First-principles data

## trigonal ScTe₂ in P3̄m1
r2SCAN+D4 results
bulk modulus: 26 GPa

## rhombohedral HfTi₃Ir₄GeSb₃ in R3m
r²SCAN results
bulk modulus: 169 GPa

## orthorhombic Zn₅Ga₅SbAs₄S₅ in Pmm2
r²SCAN results
bulk modulus: 71 GPa

## cubic Co₂Pt₃O₈ in P4₃32
r2SCAN+U results
bulk modulus: 143 GPa

## chalcopyrite-type BeSiP₂
r2SCAN+rVV10 results
bulk modulus: 101 GPa

## rhombohedral yttrium orthoborate in R3̄c
r²SCAN results
bulk modulus: 147 GPa
measured: YBO3 (monoclinic pseudo-vaterite, C2/c): bulk modulus 164 GPa (high-pressure powder XRD)

## Tl2Ni3IrTe6 in P-3m1
r2SCAN+rVV10 results
bulk modulus: 48 GPa

## orthorhombic BaMgAs₂ in Imm2
r²SCAN results
bulk modulus: 43 GPa